Simulation summary

r2SCAN+rVV10 gives lead(II) sulfide (PbS) [P6₃mc, hexagonal] (-2% biaxial strain in the (0001) plane) an atomic volume of 29.2 Å3/atom. When unstrained PbS (Fm-3m) is measured, the volume is 25.98 Å³/atom (200 K, diffraction).
PBEsol predicts that AgScCs₂F₆ [Fm3̄m, cubic] (remark: doubtful) has a hole conductivity effective mass (directional harmonic mean) of 2.411 m_0.
vdW-DF-cx gives C₅H₄Br₂OS₂ [C2/c, monoclinic] (at 4 GPa) a hole conductivity effective mass (directional harmonic mean) of 0.756 m_0.
PBEsol predicts that Mn₅V₄ [I4/mmm, tetragonal] (+3% shear strain between [001] and [100]) has a computed bandgap of 0.00 eV.
PBEsol gives AlB₄Sb₃As₂ [R3m, rhombohedral] (+0.75% uniaxial strain along [11-20]) (remark: doubtful: the cells may differ in a second way, such as a distortion that only some of them made, so their differences needn't come from the stated change) a near-Fermi-level density of states (DOS, window half-width ≈ 0.2 eV) of 0.249 states/eV per atom, an E(ε) − E(0) of -0.087 meV/atom and a uniaxial stress (+ tensile, − compressive) of 0.907 GPa.
PBEsol gives Bi₄La₅Sb [Immm, orthorhombic] an atomic volume of 34.9 Å3/atom.
HSE06 predicts that Mo₄ZrHfO₁₆ [C2, monoclinic] (at 10 GPa) has a computed minimum vertical band gap of 4.345 eV.
PBEsol gives VInO3 [P63/mmc] (on the lattice of VGaO3) a magnetization M of 0.40 μB per atom.
PBEsol gives Zn₂Fe [I4/mmm, tetragonal] (spins 120° spiral) a magnetization M of 0.00 μB per atom.
MACE-MPA-0 (machine-learned potential) gives SnIn₂Pd₄Sb [Pm, monoclinic] (remark: doubtful: it relaxed to a cell whose proportions differ from the given one's by over 8%) an atomic volume of 19.7 Å3/atom.
MS0 gives RbCsBr₂Cl₄ [R3̄m, rhombohedral] a ΔE_f of -1.21 eV atom⁻¹.
SevenNet-l3i5 (machine-learned potential) gives CsTlTcFCl5 [P4mm] an atomic volume of 30.0 Å3/atom.
r2SCAN predicts that InCd₂NaS₄ [I4̄2m, tetragonal] has an atomic volume of 26.0 Å3/atom.
r2SCAN gives Al₂Li₃PdZr₂ [P3m1, trigonal] a theoretical density of 4.473 g/cm^3, a mean nearest-neighbour distance of 2.618 angstrom, a cell length a of 4.396 angstrom, a c-axis lattice parameter of 8.067 angstrom and an average distance from the Li site to its 11 nearest neighbors of 2.787 angstrom.
revM06 predicts that SrSbO₃ [C2/m, monoclinic] has a computed bandgap of 3.60 eV.
PET-OMAD-S (machine-learned potential) predicts that GeHfO₃ [Pm3̄m, cubic] (at 9 GPa) has an atomic volume of 12.8 Å3/atom.
HSE06 predicts that LaSrAsSe [P2₁/m, monoclinic] has an atomic volume of 30.4 Å3/atom.
evGW@r2SCAN predicts that As₄Se₅ [P2₁/m, monoclinic] (on the lattice of As4S5) has a computed bandgap of 2.07 eV.
MACE-MPA-0 (machine-learned potential) predicts that Al₄Ni₃Co [Pmmm, orthorhombic] (+1% biaxial strain in the (100) plane) has an E(ε) − E(0) of 1.422 meV/atom and a mean in-plane stress (negative in compression) of 1.923 GPa.
WC predicts that NiBa₃O₄ [R3̄c, rhombohedral] (+2% uniaxial strain along [0001]) has a highest spin moment of any atom of 1.248 μ_B.
vdW-DF-C09 predicts that NiPt₂Fe₃ [C2/m, monoclinic] (at 9 GPa) has a near-Fermi-level density of states (DOS, window half-width ≈ 0.2 eV) of 0.710 states/eV per atom, a spin polarization near the Fermi level of -42.01 % and a highest spin moment of any atom of 2.672 μ_B.
HISS gives SnNi₂Sr₂Si₃ [Cm, monoclinic] (-1.5% uniaxial strain along [100]) a computed bandgap of 0.00 eV.
HSE06+BSE gives CH₇Ga₃O [P1̄, triclinic] (at 1.5 GPa) an electron–hole binding energy of the lowest direct excitonic state of 0.833 eV and an energy of the first bright exciton of 2.602 eV.
r2SCAN predicts that Ir2Pt3 [R-3m] has a ΔE_f of 0.01 eV atom⁻¹.